DFT (PBEsol) gives eta2-AlCu (initial space group C2/m) an electronic density of states near the Fermi level (within about 0.2 eV) of 0.208 states/eV per atom and a relative total energy (P-1 phase taken as zero) of 1.06 meV per atom.

PW91 gives Ga3PAs2 [I-4m2] a calculated energy gap of 0.51 eV.

rev-vdW-DF2 gives Re4S3Se4Te [Pm] a ΔE_f of -0.25 eV/atom.

r²SCAN+rVV10 gives AlBN₂ [Pmm2] a volume per atom of 10.7 Å³ per atom.

DFT (PBE) predicts that NaTiNb₂O₆ [P4/mmm] has a ΔE_f of -2.24 eV/atom.

SevenNet-l3i5 (machine-learned potential) predicts that BaGa2Si2O8 [P-3] has an elastic constant C44 of 25.10 GPa, a Poisson's ratio from the Hill-averaged bulk and shear moduli of 0.325, an isotropic aggregate V_P of 5.682 km s⁻¹, a polycrystalline shear wave velocity of 2.894 km s⁻¹ and a Θ_D (elastic) of 385.4 K.

DFT (PBE) predicts that In₂GaPSb₂ [Imm2] (+5.4% shear deformation between [100] and [001]) has an average nearest-neighbor distance ⟨d_NN⟩ of 2.585 Å, a minimum first-shell distance around In of 2.585 Å and a longest center-to-vertex distance in the In coordination polyhedron of 2.866 Å.

DFT (PBE) gives ReTe₂ [Pa-3] (remark: doubtful: it includes the strain energy of another functional's geometry) a relative total energy (R3m phase taken as zero) of 62.67 meV per atom.

DFT (PBEsol) gives CrMoB₈ [C2/m] an electronic density of states near the Fermi level (within about 0.2 eV) of 0.105 states/eV per atom.

SevenNet-0+D3(BJ) (machine-learned potential) predicts that YLuO₃ [R-3c] has a lowest zone-center optical phonon frequency (negative if imaginary) of -202.1 cm⁻¹.

r²SCANh gives geikielite (MgTiO3) [R-3] a calculated min. direct gap of 4.926 eV. When MgTiO3 (R-3) is measured, the band gap is 3.7 eV (geikielite).

MACE-MPA-0 (machine-learned potential) predicts that MnCoPt2 [Pmmm] has a bulk modulus of 205 GPa.

rVV10 gives Al a volume per atom of 16.4 Å³ per atom. Measurements on it find a volume of 16.41 Å³/atom (diffraction).

DFT (PBEsol) predicts that LuLaTa₂O₈ [P2] has a mean distance between the lanthanum site and the 6 closest atoms of 2.401 Å.

DFT-LDA predicts that sinoite (Si₂N₂O) (-2.4% uniaxial strain parallel to [100]) has a strain energy of 5.935 meV per atom and a σ (uniaxial, tension positive) of -6.426 GPa.

DFT (PBEsol) predicts that Mg₂ZnO₃ [Pmmm] (external pressure of 1.5 GPa) has a volume per atom of 9.4 Å³ per atom.